| Compound | Symmetry | Case | Theory | Remark | Result | measured |
|---|---|---|---|---|---|---|
| La-Au compound LaAu | Pm-3m | - | DFT (LDA) | - | calculated energy band gap 0.00 eV | - |
| GeSiN2O | Cm | -1.5% biaxial strain in the (100) plane | hybrid DFT (HSE06) | - | calculated direct gap Eg,dir 5.848 eV | - |
| Ge11C | Cm | - | DFT (r2SCAN) | - | avg. NN distance at the C site (4 neighbors) 2.147 angstrom | - |
| fluorite HfO2 | - | - | SevenNet-0 (machine-learned potential) | - | elastic-constant Debye temperature TD 472.0 K | HfO2 (P21/c): Debye temperature = 484 K (polycrystal, from elastic constants, from sonic-resonance elastic moduli) |
| In4TeSeS2 | - | sheet, +2% uniaxial strain in its plane, at right angles to a shortest lattice vector | DFT (r2SCAN) | - | average electron effective mass 0.22 m_e | - |
| lead zirconium titanium oxide (Pb2ZrTiO6) | R3m | - | DFT (r2SCAN) | - | calculated energy band gap 2.95 eV | - |
| RhCoAl2 | Fm-3m | - | DFT (LDA) | without LO-TO splitting | highest Γ-point phonon frequency 365 cm⁻¹ | - |
| SiO2 | P6222 | +1.2% biaxial strain in the (0001) plane | GLLB-SC | - | calculated energy band gap 9.53 eV | unstrained SiO2 (phase not stated): band gap = 9.0 eV (300 K) |
| tungsten molybdenum nitride (WMoN2) | P3m1 | +3.6% uniaxial strain along [11-20] | DFT (PBEsol) | - | mean ε_trans -0.886 % | - |
| Ag-Cu-In compound AgCu3In2 | Amm2 | +1.2% biaxial strain in the (001) plane | DFT (PBEsol) | - | longest Ag bond length in the first coordination shell 3.287 angstrom; lattice strain Δd/d0 of the (001) planes -1.227 % | - |
| Hf2SnSiO8 | I-4m2 | -3% biaxial strain in the (001) plane | HSE06@PBE | - | calculated energy band gap 5.12 eV | - |
| Ge2ZrTiO6 | R3m | - | hybrid DFT (HSE06) | - | calculated direct gap Eg,dir 3.830 eV | - |
| barium calcium titanium oxide (BaCaTi2O6) | Amm2 | -0.5% biaxial strain in the (001) plane | DFT (r2SCAN) | - | average electron effective mass 0.71 m_e | - |
| Ga2AlP3 | I-4m2 | +1.5% biaxial strain in the (001) plane | DFT (PBEsol) | - | frequency of the lowest Γ-point optical mode (negative values denote imaginary frequencies) 98.79 cm⁻¹ | - |
| epsilon-Ti2N | P42/mnm | -2.4% biaxial strain in the (001) plane | optB88-vdW | - | density of states within about 0.2 eV of the Fermi energy 0.510 states/eV per atom | - |
| W3MoS6Se2 | Imm2 | -2% biaxial strain in the (010) plane | DFT (LDA) | doubtful | average electron effective mass 0.46 m_e | - |
| vanadium copper oxide (VCuO2) | P63/mmc | at 3 GPa | DFT (PBEsol) | - | magnetization M 0.49 μB per atom | - |
| Nb6SiC2N3 | Amm2 | -0.8% uniaxial strain along [001] | DFT (r2SCAN) | - | longest C bond length in the first coordination shell 2.298 angstrom; mean ε_trans 0.209 % | - |
| tungsten molybdenum sulfide (WMoS4) | - | freestanding sheet, +1.5% uniaxial strain along a shortest lattice vector | DFT (PBE) | - | calculated direct gap Eg,dir 1.654 eV | - |
| PtP2SnSe6 | C2 | -0.5% uniaxial strain along [001] | rev-vdW-DF2 | - | mean atomic volume 26.1 Å³/atom | - |
| PtPb3Se3Te | P4/mmm | - | DFT (PBEsol) | - | ρ_calc 9.379 g cm⁻³; average nearest-neighbor distance 2.921 angstrom; a 5.983 angstrom; c 5.842 angstrom; avg. NN distance at the Pb site (6 neighbors) 2.968 angstrom | - |
| HfMoN2 | P-3m1 | - | DFT (LDA) | - | mean Fermi velocity ⟨vF⟩ 3.765 10⁵ m/s | - |
| cubic SrTiO3 | Pm-3m | +2% biaxial strain in the (111) plane, other dimensions held | DFT (PBE) | without LO-TO splitting | highest Γ-point phonon frequency 481 cm⁻¹ | unstrained SrTiO3 (cubic perovskite, Pm-3m): highest zone-centre phonon = 546.1 cm⁻¹ (single crystal, 300 K, FTIR reflectivity) |
| Ta3VC4 | P21/m | +2% biaxial strain in the (001) plane | DFT (PBEsol) | - | density of states within about 0.4 eV of the Fermi energy 0.397 states/eV per atom; E_strain 16.09 meV/atom; ⟨σ∥⟩ (tension positive) 11.98 GPa | - |
| Ta3TiC4 | Pm-3m | - | PBE+rVV10L | doubtful: it includes the strain energy of another functional's geometry | E_f -0.77 eV/atom | - |
| copper indium gallium selenide (Cu2InGaSe4) | I-4 | +3% biaxial strain in the (001) plane | DFT (PBE) | - | E_strain 8.252 meV/atom; ⟨σ∥⟩ (tension positive) 1.836 GPa | - |
| Hf4Zr2C3N3 | Cm | -1.2% biaxial strain in the (010) plane | DFT (PBE) | - | mean atomic volume 12.1 Å³/atom | - |
| Ca2Br3Cl | Pm | +1.2% uniaxial strain along [001] | optB86b-vdW | - | calculated direct gap Eg,dir 4.533 eV | - |
| cesium hafnium tin chloride (Cs4HfSnCl12) | R-3m | -3% biaxial strain in the (10-10) plane | HSE06@PBE | - | calculated direct gap Eg,dir 4.245 eV | - |
| HfSn2S6 | C2/m | - | PBE+D3(BJ) | - | a 13.16 angstrom; b lattice parameter 3.640 angstrom; c 8.687 angstrom; ρ_calc 5.008 g cm⁻³; average nearest-neighbor distance 2.559 angstrom; angle β between the conventional lattice vectors a and c 104.2 deg | - |
| fcc Cu | - | - | DFT (PBE) | - | bulk modulus 146 GPa | bulk modulus = 140 GPa (293 K, soft) |
| Co3NiSi4 | R3 | +0.75% biaxial strain in the (0001) plane | DFT (PBEsol) | - | mean atomic volume 10.8 Å³/atom | - |